DFT results

DFT-HSE06 predicts that tetragonal GaNbO₄(110) (space group #109) (thickness t = 4.6 Å) has an E_surf of 0.75 J m-2.

MGGAC predicts that the neutral Au(In) defect (site 1 of 5) in trigonal Au₃In₅Sn (space group #156) (36 atoms per supercell) has a near-Fermi-level density of states (DOS, window half-width ≈ 0.4 eV) of 0.346 states/eV per atom.

DFT-r2SCAN predicts that Ag substituting for Ti (site 2 of 3) in Ti3TaAl2C2 (space group P3m1) (1 in 12) has a cell parameter a of 3.057 Å, a length of lattice vector c of 13.85 Å, a mean dopant-site bond length (CN = 3) of 2.443 Å and a relative change in mean atomic volume of 0.629 %.

HISS gives a free-standing 2D crystal of hexagonal NbTe₂ (space group #194) (1L) a calculated VBM–CBM gap of 0.00 eV. Measurements on bulk NbTe2 (C2/m) find a band gap of 0 eV (a metal, no gap).

vdW-DF2 predicts that orthorhombic TiCoIr (space group #74) has a calculated VBM–CBM gap of 0.00 eV.

DFT-PBEsol gives the (11-20) surface of Sc6ReO12 (space group R-3) (9.2 Å film) a magnetic moment per atom of 0.05 Bohr magnetons per atom.

DFT-HSE06 predicts that tetragonal Ti₂Al₃(110) (space group #83) (thickness t = 17.7 Å) (remark: doubtful: it includes the strain energy of another functional's geometry) has an E_surf of 2.42 J m-2.

DFT-PBEsol gives the neutral Ag(Au) defect in hexagonal SrAu₃Ag₂ (space group #191) (36 atoms per supercell) a near-Fermi-level density of states (DOS, window half-width ≈ 0.4 eV) of 0.385 states/eV per atom.

SCAN predicts that tetragonal La₂Pt₂In (space group #127) has an optical reflectivity at a wavelength of 589 nm of 48.39 %, a 589 nm refractive index of 2.646, an imaginary refractive index (589 nm) of 2.686, a 193 nm refractive index of 1.437 and an imaginary refractive index (193 nm) of 2.140.

DFT-HSE06 predicts that the Pb(Ga) defect (site 2 of 2) in orthorhombic ordered In₀.₃₇₅Ga₀.₂₅Al₀.₃₇₅N (space group #35) (1-in-4 replacement) has a calculated maximum gap around the Fermi energy of 1.369 eV and a calculated HOMO-LUMO energy gap ΔEHL of 0.000 eV.

MGGAC predicts that cubic LiScPdSn(110) (space group #216) (thickness t = 11.4 Å) has a work function of 2.87 eV.

DFT-r2SCAN predicts that tetragonal HgTe (space group #136) has a volume of 37.6 Å³/atom. Experiment gives HgTe (F-43m) a volume of 34.01 Å³/atom (diffraction).